Calculated properties

| Compound | Symmetry | Case | Method | Remark | Calculated bandgap energy [eV] | experiment |
|---|---|---|---|---|---|---|
| As₂OTe₂ | P4/nmm | - | GGA-PBE | - | 0.00 | - |
| SnHfO₄ | P4̄2₁m | - | HSEsol | - | 4.26 | - |
| fluorite-type silica | Fm3̄m | - | HSE06@PBE | - | 3.30 | SiO2 (P3221): optical gap 8.5 eV (the onset of absorption, not the exciton's peak, at 80 K, by optical absorption, on a single crystal) |
| InGaAl₂N₄ | P3m1 | -2% (0001) biaxial strain | HSEsol | - | 2.17 | - |
| Al₂O₃ (alumina) | R3̄ | - | HSE06@PBE | - | 7.53 | Al2O3 (α, R-3c): band gap 8.8 eV (direct) |
| Mg₂ZnCl₆ | C2/m | -2% (001) biaxial strain | HSE06@PBE | - | 6.27 | - |
| InGa₂AlO₆ | R3 | +1% biaxial (0001) strain at constant perpendicular cell length | PBE+D3 | - | 2.18 | - |
| KNaH₂S₂ | Pm | -0.5% (001) biaxial strain | GW (G0W0@LDA) | - | 4.94 | - |
| ordered PtS₀.₅Se₁.₅ | Cm | +0.8% (100) biaxial strain | PBE+D3(BJ) | - | 0.00 | - |
| RbLiTaNbO₆ | R3m | - | revTPSS | - | 2.69 | - |
| ordered Sn₀.₁₂₅Ge₀.₈₇₅ | P3m1 | +3% (0001) biaxial strain | HSE03 | - | 0.00 | Sn0.125Ge0.875 (alloy, Fd-3m): band gap 0.46 eV (film, 295 K, photoluminescence peak) |
| ZrNiSi₂ | Pmn2₁ | +0.8% (001) biaxial strain | PBE+rVV10L | - | 0.00 | - |
| AuScSSe | P3m1 | - | DFT-LDA | - | 0.00 | - |
| ordered W₀.₅Mo₀.₅Se₂ | P6̄m2 | +1.2% (0001) biaxial strain | r2SCANh | - | 1.32 | W0.5Mo0.5Se2 (monolayer, P63/mmc): optical gap 1.57 eV (monolayer, 300 K, photoluminescence) |
| KAlTe₂ | P3m1 | constrained to the AgAlTe₂ lattice | GGA-PBEsol | - | 0.00 | - |
| ZrGe₂SiO₈ | Amm2 | - | HSE06 hybrid DFT | - | 2.81 | - |
| PtSb₂ (platinum diantimonide) | P3̄m1 | - | r2SCAN+rVV10 | - | 0.00 | PtSb2 (pyrite, Pa-3): band gap 0.1 eV (indirect, optical absorption) |
| InAl₂PAs₂ | I4̄m2 | - | GW (G0W0@PBEsol) | - | 1.88 | - |
| NaBaTiBiO6 | F-43m | at 3 GPa | r2SCAN meta-GGA | - | 1.38 | - |
| PdNi3Ge4 | Pm | -2.4% biaxial strain in the (010) plane | GGA-PBE | - | 0.00 | - |
| CuGaS₂ (copper gallium sulfide) | I4̄2d | constrained to the CuInS₂ lattice | GGA-PBE | doubtful: the gap is so narrow that the bands may be crossed or inverted | 0.12 | unstrained CuGaS2 (chalcopyrite, I-42d): band gap 2.5 eV |
| Lu₂Ge₂O₅ | P3̄m1 | - | HSE06@PBE | - | 1.59 | - |
| In3PSb2 | I4/mmm | at 1 GPa | DFT-LDA | - | 0.00 | - |
| ordered Mg₀.₅Zn₀.₅O | P4̄m2 | - | GGA-PBEsol | - | 1.80 | Mg0.5Zn0.5O (alloy): band gap 4.5 eV (film, metastable solid solution) |